First-principles data

Measurements on WSeS (P3m1) find an optical gap of 1.9 eV (film, 1 layer, 0 K, photoluminescence). When WSeS [P-6m2, no. 187] (2 + 2 superlattice) is calculated with LDA, the calculated band gap is 0.84 eV.